Y4AlSiO8N (P21/c): calculated and measured properties

Volume. Measurements give 13.43 Å³/atom (300 K, diffraction). Calculations give 13.48 Å³/atom with r2SCAN, 13.32 Å³/atom with PBEsol, 13.43 Å³/atom with HSE06 and 13.84 Å³/atom with MACE-MPA-0 (machine-learned potential).

Band gap. Measurements give 4.56 eV (powder, 295 K, diffuse reflectance). Calculations give 5.52 eV with AK13, 4.03 eV with BLYP, 4.33 eV with r2SCAN, 3.78 eV with PBEsol, 3.69 eV with LDA, 5.13 eV with r²SCANh and 5.24 eV with HSE06.